Simulation summary

At the PBEsol level, TiRuFeGe (F-43m) shows a volume per atom of 12.8 Å³ per atom.
In the lab, unstrained TiO (Fm-3m) shows a volume of 9.89 Å³/atom (diffraction). At the PBEsol level, TiO (P-62m) (-1.5% biaxial strain in the (0001) plane) shows a volume per atom of 9.9 Å³ per atom.
According to r2SCAN, tetragonal Zn5In2S8 (No. 119) (uniaxial [110] strain of -0.8%) has a volume per atom of 21.5 Å³ per atom.
According to LDA, tetragonal Li2SrGeSe4 (No. 121) (at 1 GPa) has a volume per atom of 22.1 Å³ per atom.
At the PET-OMAD-S (machine-learned potential) level, rhombohedral Pb4SnSe5 (No. 166) (at 3 GPa) shows a volume per atom of 26.5 Å³ per atom.
At the r2SCAN+D3(BJ) level, C2CdN2 (P42/mnm) shows a volume per atom of 18.8 Å³ per atom.
At the r2SCAN level, orthorhombic InGaAl2Sb4 (No. 16) shows a volume per atom of 24.5 Å³ per atom.
According to PBEsol, orthorhombic MnFe2Al3 (No. 65) (at 4 GPa) has a volume per atom of 11.6 Å³ per atom.
At the PBEsol level, Li2RaPbSe4 (I-42m) shows a volume per atom of 27.8 Å³ per atom.
According to WC, Mg2MoO5 (Cmcm) has a volume per atom of 12.1 Å³ per atom.
At the WC level, orthorhombic YAl (No. 63) shows a volume per atom of 23.8 Å³ per atom.
At the PET-OMAD-S (machine-learned potential) level, orthorhombic PtPdCdIn (No. 47) shows a volume per atom of 16.9 Å³ per atom.
At the r2SCAN level, PtAlO4 (I41md) shows a volume per atom of 9.9 Å³ per atom.
According to PBEsol, monoclinic Ti3Co2PtSi3 (No. 8) (uniaxial [001] strain of +3%) has a volume per atom of 14.7 Å³ per atom.
At the PBEsol level, K3BiAs6Se12 (P-3) shows a volume per atom of 28.0 Å³ per atom.
At the MACE-MPA-0 (machine-learned potential) level, hexagonal Y3Ni2MnAl3 (No. 189) (-1.5% biaxial strain parallel to (0001)) shows a volume per atom of 18.8 Å³ per atom.
Measurements on HfN (Fm-3m) find a volume of 11.53 Å³/atom (diffraction). According to PBEsol, hexagonal hafnium(III) nitride (No. 194) (input structure in space group P63/mmc) has a volume per atom of 11.4 Å³ per atom.
As measured, WPbO4 (I41/a) has a volume of 14.87 Å³/atom (1 K, diffraction). At the PET-OMat-S (machine-learned potential) level, WPbO4 (P213) shows a volume per atom of 18.6 Å³ per atom.
As measured, RuO2 (P42/mnm) has a volume of 10.45 Å³/atom (diffraction). According to r2SCAN, rutile-type ruthenia has a volume per atom of 10.4 Å³ per atom.
According to r2SCAN, rhombohedral lithium azide (No. 166) has a volume per atom of 10.9 Å³ per atom.
At the PET-OMAD-S (machine-learned potential) level, Ti4Mn2Rh4Au2Al3Ga (Fmm2) (-1.5% uniaxial strain along [010]) shows a volume per atom of 13.8 Å³ per atom.
According to r2SCAN, Nb3Zr3VBi2 (P-62m) has a volume per atom of 20.9 Å³ per atom.
According to r2SCAN, orthorhombic TlTaF8 (No. 38) has a volume per atom of 13.4 Å³ per atom.
At the PET-OMat-S (machine-learned potential) level, CdZn6Se7 (R3m) (+0.75% biaxial strain in the (0001) plane) shows a volume per atom of 24.7 Å³ per atom.